{"compound": "HgI", "space_group": "#194", "method": "HSE06+D3", "volume [Å³ per atom]": 36, "experiment": "HgI (I4/mmm): volume = 35.39 Å³/atom (diffraction)"}
{"compound": "BeV4Se8", "space_group": "F-43m", "system": "transition: Curie", "method": "HSE06 fit to orders, Monte Carlo", "Curie temperature by the fit to orders in HSE06 [K]": 230}
{"compound": "L12 LaSn3", "method": "r2SCAN+rVV10", "bulk modulus [GPa]": 62, "experiment": "bulk modulus = 51.5 GPa (295 K, from elastic constants of the neutron phonon dispersion)"}
{"compound": "KAgAl2O4", "space_group": "#164", "system": "temperature: 300", "method": "Boltzmann equation in PET-MAD, on a structure that the potential relaxed and DFT didn't", "mean lattice thermal conductivity at 300 K by the Boltzmann equation in a learned potential [W/(m K)]": 21.18, "lattice thermal conductivity in its best direction at 300 K by the Boltzmann equation in a learned potential [W/(m K)]": 26.47, "lattice thermal conductivity in its worst direction at 300 K by the Boltzmann equation in a learned potential [W/(m K)]": 10.61, "ratio of the best direction's lattice thermal conductivity to the worst's at 300 K by the Boltzmann equation in a learned potential": 2.49, "mean lattice thermal conductivity with one isotope of each element at 300 K by the Boltzmann equation in a learned potential [W/(m K)]": 21.78, "mean width of the phonons, as a share of their frequency, at 300 K by the Boltzmann equation in a learned potential [%]": 1.23}
{"compound": "Cu2Ge3As2Te2", "space_group": "#7", "method": "r2SCAN+rVV10", "net moment [μB per atom]": 0.0}
{"compound": "BaSr3In8Ge15", "space_group": "#146", "system": "temperature: 300", "method": "DFT-r2SCAN", "lattice thermal conductivity along c at 300 K by the Boltzmann equation in r2SCAN [W/(m K)]": 0.30}
{"compound": "Nd3Ni2TaO9", "space_group": "#14", "method": "r2SCAN+U", "shear modulus [GPa]": 75.6, "Young's modulus [GPa]": 197}
{"compound": "(001)-oriented MoTeSe surface", "space_group": "#6", "method": "r2SCAN+rVV10", "surface energy [J/m²]": 0.2}
{"compound": "Hf3AlB8", "space_group": "#191", "system": "spin-orbit: if heavy", "method": "the Boltzmann equation for a metal (on r2SCAN's electron-phonon coupling, with PBEsol's spin-orbit correction)", "phonon-limited resistivity at 300 K [μΩ cm]": 12.46, "phonon-limited resistivity at 300 K along the best direction in r2SCAN, with any correction for spin-orbit coupling [μΩ cm]": 10.98, "ratio of the highest to the lowest resistivity by direction in r2SCAN, with any correction for spin-orbit coupling": 1.56, "mean free path of electrons at 300 K in r2SCAN, with any correction for spin-orbit coupling [nm]": 21.2, "Drude lifetime of the electrons at 300 K in r2SCAN, with any correction for spin-orbit coupling [fs]": 25.2, "resistivity at 300 K of a square wire 8 nm wide in r2SCAN, with any correction for spin-orbit coupling [μΩ cm]": 30.1}
{"compound": "NaInSn3Ge2", "space_group": "#18", "method": "HSEsol", "calculated least direct gap [eV]": 0.73, "density [g/cm³]": 5.29, "energy above competing phases [meV/atom]": 67}
{"compound": "Ta4Pt5Ga4", "space_group": "#215", "method": "DFT-r2SCAN", "net moment [μB per atom]": 0.0}
{"compound": "BiMgZnAlTe2", "space_group": "#156", "method": "r2SCAN+rVV10", "shear modulus [GPa]": 20, "Young's modulus [GPa]": 51}
{"compound": "Sc4O2S3", "space_group": "#194", "method": "r2SCAN+rVV10", "energy of formation [eV per atom]": -2.8}
{"compound": "Sc4Rh3Ir", "space_group": "P4/mmm", "system": "(101) surface", "method": "DFT-r2SCAN", "surface energy [J/m²]": 2.0}
{"compound": "(100)-oriented beta-Ca3Al2N4 surface", "method": "DFT-r2SCAN", "ionization potential [eV]": 2.1}
{"compound": "Y8N7", "space_group": "Fm-3m", "method": "DFT-r2SCAN", "energy of formation [eV per atom]": -1.8}
{"compound": "GaN", "method": "DFT-r2SCAN", "volume [Å³ per atom]": 11, "experiment": "volume = 11.52 Å³/atom (diffraction)"}
{"compound": "CsAgIn2Te4", "space_group": "P3121", "method": "DFT-r2SCAN", "density [g/cm³]": 5.41, "energy above competing phases [meV/atom]": 84, "cohesive energy [eV/atom]": 2.76}
{"compound": "(102)-oriented LiCo3Ni4Si14 surface", "space_group": "#12", "system": "no spin", "method": "DFT-r2SCAN", "work function [eV]": 4.5}
{"compound": "Be2SeS", "space_group": "P-4m2", "method": "DFT-r2SCAN", "energy of formation [eV per atom]": -1.1}
{"compound": "SrBe15O16", "space_group": "#143", "method": "DFT-r2SCAN", "density [g/cm³]": 3.16, "cohesive energy [eV/atom]": 6.17}
{"compound": "YSc2Se3", "space_group": "#164", "method": "DFT-PBEsol", "energy of formation [eV per atom]": -1.7}
{"compound": "CsInO2", "space_group": "#61", "method": "r2SCAN+rVV10", "change of the mean refractive index with pressure [10⁻³ per GPa]": 5.66, "largest stress-optic coefficient [per TPa]": 22.4, "largest acousto-optic figure of merit for longitudinal sound [10⁻¹⁵ s³/kg]": 3.22, "largest Brillouin figure n⁷p²/ρv [10⁻⁹ m² s/kg]": 67.1}
{"compound": "Ni2Al5Te2", "space_group": "#164", "method": "r2SCAN, from the optical spectrum", "plasma energy of the free electrons [eV]": 2.92}